Computed values

1. rhombohedral Zr2VFe3 in R-3m, No. 166, pressure: 12 GPa: r2SCAN (remark: doubtful) volume 14.1 Å³ per atom
2. rhombohedral Cd4Se3Te in R3m, No. 160: r2SCAN volume 30.4 Å³ per atom
3. rhombohedral RbAuF6 in R-3, No. 148: PBEsol bulk modulus 12 GPa
4. hexagonal Co3Zn in P-6m2, No. 187: r2SCAN+rVV10 net moment 1.31 μB per atom
5. K2TlTaSe4 in I-42m, -3.6% biaxial strain in the (001) plane: r2SCAN+D3(BJ)+SOC volume 29.1 Å³ per atom
6. monoclinic Sr2Pb3GeSb3As in Cm, No. 8: r2SCAN volume 32.5 Å³ per atom
7. LuVSe4 in I41/a: r2SCAN-L volume 24.4 Å³ per atom
8. monoclinic BeMg3SeS3 in Cm, No. 8: PBEsol+D3(BJ) computed band gap 2.68 eV
9. monoclinic Na2Li2SnO4 in C2/m, No. 12: SevenNet-l3i5+D3(BJ) (machine-learned potential) bulk modulus 70 GPa
10. monoclinic Mg2La2CuAgP4 in Cm, No. 8: HSE06 energy of formation -1.05 eV per atom
11. Hf4Si3GeS4 in I-42m: rVV10 (remark: without LO-TO splitting) top optical phonon 366 cm⁻¹
12. monoclinic Mg3Zn3SiO8 in C2/m, No. 12: r2SCAN energy of formation -2.39 eV per atom
13. monoclinic ZnSiAsSb in Cc, No. 9: PBEsol hole mass (harmonic mean over directions) 0.111 m_e
14. tetragonal Bi2GeS in I-42d, No. 122: PBEsol volume 32.8 Å³ per atom
15. coesite (silicon(IV) oxide) in C2/c, No. 15: Vashishta (force field) volume 11.8 Å³ per atom [experiment: volume = 11.38 Å³/atom (diffraction)]
16. orthorhombic Ta2RuAl in Immm, No. 71: HSE06 energy of formation -0.43 eV per atom